First-principles data

compound, space group, observed, method, remark, result
tetragonal barium manganese arsenide, "I4/mmm, tetragonal", -, HSEsol, -, E_f -1.01 eV per atom
alpha-magnesium antimonide, -, "a = 4.582, c = 7.243 Å (α, La2O3 type)", r²SCAN, -, unit cell dimension a 4.567 Å; lattice constant c 7.245 Å
MoSi2-type Al2Os, -, -, PBE, -, mean atomic volume 14.1 A^3/atom
B2 HfRh, -, volume 16.80 Å³/atom (diffraction), r²SCAN, -, mean atomic volume 17.2 A^3/atom
zincblende boron antimonide, -, -, LDA, -, mean atomic volume 17.4 A^3/atom
BaSm2ZnO5, Pnma, -, B3LYP, -, optical dielectric constant 4.02
beta-potassium chromate, -, "refractive index 1.74 (rhombic, at 589 nm)", PBE0, "of the electrons alone, at long wavelengths", refractive index 1.59; linear birefringence 0.0166
B1 calcium oxide, -, "longitudinal speed of sound 8.211 km/s (rock salt, single crystal, 298 K, Hill average from single-crystal constants, ultrasonic pulse), transverse speed of sound 4.88 km/s (rock salt, polycrystal), Debye temperature 674.9 K (rock salt, 298 K, from elastic constants, Hill average, pulse ultrasonics)", revPBE, -, longitudinal sound velocity 7.68 km/s; shear sound velocity 4.65 km/s; θ_Debye 627 K
monoclinic Cl7Nb3Se5, "P21/m, monoclinic", -, PBE0, it relaxed far from the starting structure, unit cell dimension a 9.091 Å; b lattice parameter 12.557 Å; lattice constant c 8.505 Å; β 105.70 deg
rock-salt YbS, Fm-3m, zone-centre LO phonon 272 cm⁻¹ (300 K), BEEF-vdW, "the same as its TO mode, since it is a metal in this method", Γ-point LO phonon wavenumber 194 1/cm
rocksalt europium sulfide, "Fm-3m, cubic", "zone-centre LO phonon 33 meV, or 266 cm⁻¹ (approximate value)", HSEsol, -, frequency of the highest optical mode at Γ with LO–TO splitting 258 1/cm; Γ-point LO phonon wavenumber 258 1/cm
CrCl2, Pnnm, volume 23.00 Å³/atom (diffraction), AM05, -, mean atomic volume 24.4 A^3/atom